| Crystal | Symmetry | Case | Functional | Remark | Calculated min. direct gap [eV] | experimental value |
|---|---|---|---|---|---|---|
| NaZnP | P4/nmm, no. 129 | [001] axis strained by +3%, remaining dimensions unchanged | HSE06@PBE | - | 1.762 | - |
| MgCdS2 | P3m1 | +1.5% uniaxial strain along [11-20] | DFT-PBE | - | 1.877 | - |
| SrTiO2Se | Pmm2 | at 7.5 GPa | DFT-PBEsol | - | 1.067 | - |
| ScAl2N3 | Cmc21, no. 36 | - | DFT-PBE | - | 2.936 | - |
| GaAlO3 | Cm, no. 8 | - | GW (G₀W₀@PBEsol) | - | 5.268 | GaAlO3 (alloy, R-3c): band gap 6.45 eV (film, XPS energy-loss onset) |
| SnMgO2 | P4mm, no. 99 | 8 GPa | PBEsol+D3 | doubtful: it relaxed to a cell whose proportions differ from the given one's by over 8% | 1.092 | - |
| Cs2Ge2Cl3Br3 | Cm | at 2 GPa | HSE06@PBE | - | 0.618 | - |
| K5LiS3 | P-62m, no. 189 | - | PBEsol+D3(BJ) | - | 1.659 | - |